Computed values

Calculations on orthorhombic Ca₂GeSe₄ (#40) with PBEsol yield a B0 of 35 GPa. Calculations on monoclinic KAgZn₃S₂O₂ (#8) with SevenNet-0 (machine-learned potential) yield a B0 of 53 GPa. Calculations on In3Al3As2Sb4 (P3m1) with PBEsol yield a B0 of 51 GPa. With PET-MAD-S 1.6 (machine-learned potential), we obtain for tetragonal SrCu₂Se₂ (#139) a B0 of 64 GPa. When ZrGeO4 (I41/a) is measured, the bulk modulus is 238 GPa (high-pressure angle-dispersive powder X-ray diffraction). With PBEsol, we obtain for monoclinic ZrGeO₄ (zirconium germanate) (#12) a B0 of 141 GPa. Calculations on tetragonal Rb₂KTcO₄ (#82) with MACE-MPA-0 (machine-learned potential) yield a B0 of 26 GPa. With PBEsol, we obtain for hexagonal Ba₂CaCl₆ (#189) a B0 of 42 GPa. Calculations on CuNbF6 (Fm-3m) with PBEsol yield a B0 of 52 GPa. With PBEsol, we obtain for monoclinic CuAl₅ (#12) a B0 of 95 GPa. With PBEsol, we obtain for orthorhombic Cu₂ZnSiSe₂Te₂ (#42) a B0 of 65 GPa. Calculations on orthorhombic NbRuMo₄ (#65) with PBEsol yield a B0 of 268 GPa. With PET-MAD-S 1.6 (machine-learned potential), we obtain for hexagonal YCu₂Si (#194) a B0 of 108 GPa. Calculations on BaMgAg2Al (I-4m2) with PET-MAD-S 1.6 (machine-learned potential) yield a B0 of 47 GPa. Calculations on orthorhombic Ca₂AgAu₅Ga₄ (#71) with PBEsol yield a B0 of 95 GPa. Calculations on Zr4NbV3W4 (P2/m) with PET-OMAD-S (machine-learned potential) yield a B0 of 162 GPa. With PET-OMat-S (machine-learned potential), we obtain for orthorhombic LaLuCo₂Si₂ (#74) (remark: doubtful: it relaxed to a cell whose proportions differ from the given one's by over 8%) a B0 of 71 GPa. Calculations on tetragonal Zr₂ReRh (#123) with HSE06 yield a B0 of 193 GPa. With PET-OMat-S (machine-learned potential), we obtain for orthorhombic CaZrNb₂B₈ (#71) a B0 of 219 GPa. With MACE-MPA-0 (machine-learned potential), we obtain for Zn3Ru (P63/mmc) a B0 of 136 GPa. With SevenNet-l3i5 (machine-learned potential), we obtain for Si4GeSn3 (Cm) a B0 of 63 GPa. With EAM (force field), we obtain for monoclinic Fe₃Ni₅ (#10) a B0 of 149 GPa. Calculations on tetragonal ordered TaW₀.₅Mo₀.₅ (#99) with EAM (force field) yield a B0 of 232 GPa. Calculations on trigonal TaSnSSe₃ (#156) with rVV10 yield a B0 of 39 GPa. Calculations on hexagonal CoSiN₂ (#194) with vdW-DF2 yield a B0 of 168 GPa. Calculations on tetragonal Ni₅PdSn₂ (#139) with PBEsol yield a B0 of 189 GPa. Calculations on monoclinic La₂YF₃At₆ (#8) with rVV10 yield a B0 of 30 GPa. With HSE06, we obtain for K2Na4BiAs (Pmm2) a B0 of 14 GPa. Calculations on cubic Mg₆GeO₈ (#225) with MACE-MPA-0 (machine-learned potential) yield a B0 of 132 GPa. Calculations on Li2ScBiTe4 (P2/m) with PET-MAD-S 1.6 (machine-learned potential) yield a B0 of 32 GPa. Calculations on Fe2Mn5CoAl4 (I4mm) with PBEsol (remark: doubtful) yield a B0 of 160 GPa. Calculations on tetragonal Ni₂AuIn (#123) with HSE06 yield a B0 of 157 GPa. With HSE06, we obtain for hexagonal SrPt₃Ga₂ (#191) a B0 of 137 GPa.